Simulation summary

wurtzite GaP [P63mc] (at 1.5 GPa) was studied in evGW0@PBEsol, where its calculated bandgap equals 2.25 eV. Experiment gives GaP (P63mc) a band gap of 2.19 eV (nanostructure, film, 10 K, photoluminescence excitation).
Within AM05, ordered In0.5Ga0.5P0.75Sb0.25 [R3m, no. 160] is found to have a calculated bandgap of 0.00 eV.
Within HSE06, YScAl2N4 [C2/m, no. 12] ((010)-plane biaxial strain: +1.2%) is found to have a calculated bandgap of 1.92 eV.
W3Fe5 [P4/mmm, no. 123] (under 1.5 GPa pressure) was studied in PBEsol, where its calculated bandgap equals 0.00 eV.